ordered InP$_{0.25}$As$_{0.75}$ (space group I$\bar{4}$2m)
functional: GFN1-xTB (tight binding)
average volume per atom: 27.7 Å3/atom

Ru$_{2}$TaTi (space group P4/mmm), pressure: 8 GPa
functional: PBEsol
remark: without LO-TO splitting
ω$_{max}$(Γ): 288 cm-1

SnSi7C8 (space group P3m1), -1.6% biaxial strain in the (0001) plane
functional: HSE06@PBE
calculated E$_{g}$ (direct): 3.189 eV

ordered Ge$_{0.375}$Si$_{0.625}$ (space group Amm2), +1% equibiaxial strain in (100)
functional: GFN1-xTB (tight binding)
remark: doubtful: the gap is so narrow that the bands may be crossed or inverted
calculated E$_{g}$ (direct): 0.233 eV

V$_{4}$Cu$_{2}$O$_{9}$ (space group P$\bar{3}$c1)
functional: PBE+U
maximum site-projected spin moment: 1.540 μ_B

Na$_{2}$CO$_{3}$ (disodium carbonate) (space group C2/m), -1.2% equibiaxial strain in (001)
functional: LDA
calculated E$_{g}$ (direct): 4.317 eV

NiCoCaAs$_{2}$ (space group I$\bar{4}$m2)
functional: PBEsol
density of states N(E) averaged over approximately E$_{F}$ ± 0.2 eV: 0.779 states/eV per atom
near-E$_{F}$ spin polarization: -31.95 %
maximum site-projected spin moment: 0.621 μ_B

Pb$_{6}$GaAlZr$_{10}$ (space group P$\bar{3}$1m)
functional: r²SCAN
calculated band-gap energy: 0.00 eV

Ta$_{2}$NbZrSi$_{2}$ (space group Amm2), pressure: 6 GPa
functional: r²SCAN
density of states N(E) averaged over approximately E$_{F}$ ± 0.2 eV: 0.629 states/eV per atom

HfZrGe2O8 (space group I-4), +0.5% uniaxial strain along [110]
functional: HSE06@PBE
calculated band-gap energy: 5.86 eV

TaMoN2 (space group P-3m1), +1.6% biaxial strain in the (10-10) plane
functional: PBE
average volume per atom: 10.7 Å3/atom

ordered Zr$_{0.25}$Ti$_{0.75}$O$_{2}$ (space group P$\bar{4}$m2), -3.6% biaxial strain in (110), no Poisson relaxation
functional: GLLB-SC
calculated band-gap energy: 4.19 eV

PdFeMn (space group Cm)
functional: PBE
crystal density: 9.135 g/cm3
mean distance to the closest neighbouring atom: 2.532 Å
cell length a: 4.655 Å
b lattice parameter: 2.675 Å
c lattice constant: 6.343 Å
conventional unit-cell parameter β: 91.25 °

Al$_{8}$C$_{3}$N$_{4}$ (space group R$\bar{3}$m), pressure: 2.5 GPa
functional: PBE
average volume per atom: 11.1 Å3/atom
observed: Al8C3N4 (R-3m) at ambient pressure: volume 10.93 Å³/atom (diffraction)

ordered Hf$_{0.4}$Zr$_{0.6}$C (space group R$\bar{3}$m), -0.5% equibiaxial strain in (10$\bar{1}$0)
functional: PET-OMat-S (machine-learned potential)
average volume per atom: 12.8 Å3/atom

MgGaInO$_{4}$ (space group R3m)
functional: r²SCAN
calculated E$_{g}$ (direct): 2.847 eV

Na2MoO4 (space group Fd-3m)
functional: PBEsol
lowest q = 0 optical phonon frequency ν$_{opt}$ (minus sign if imaginary): 112.8 cm-1
average electronic part of the relative permittivity: 2.935
long-wavelength refractive index n$_{∞}$ averaged over polarisation directions: 1.713
refractive index difference n$_{e}$ − n$_{o}$: 0.000
observed: refractive index 1.714 (powder, at 589 nm, grain immersion)

V2MoRu (space group Fm-3m), at 6 GPa
functional: LDA (VWN)+SOC
remark: doubtful
⟨v$_{F}$⟩: 2.972 10⁵ m/s

MnNi (space group P4/mmm), +1.5% uniaxial strain parallel to [001]
functional: PBE
maximum site-projected spin moment: 2.780 μ_B

Ru2P3 (space group P63/mmc)
functional: MACE-MPA-0 (machine-learned potential)
lowest q = 0 optical phonon frequency ν$_{opt}$ (minus sign if imaginary): -32.41 cm-1

InGaAlP3 (space group P3m1)
functional: HSE06
calculated E$_{g}$ (direct): 1.912 eV

CuAu-I ordered In$_{0.5}$Ga$_{0.5}$As (space group P$\bar{4}$m2), +1.5% biaxial strain in (001), no Poisson relaxation
functional: PBEsol
energy difference ΔE with respect to the unstrained lattice: 4.502 meV per atom
average in-plane normal stress (+ tensile, − compressive): 1.913 GPa

LuNi$_{2}$B$_{2}$C (lutetium nickel borocarbide) (space group I4/mmm)
functional: PBE
cell length a: 3.472 Å
c lattice constant: 10.57 Å
crystal density: 8.495 g/cm3
mean distance to the closest neighbouring atom: 1.849 Å
observed: a = 3.464, c = 10.631 Å (diffraction)

ordered Hg$_{0.5}$Zn$_{0.5}$Cl$_{2}$, atomically thin sheet
functional: HSE06@PBE
calculated band-gap energy: 3.76 eV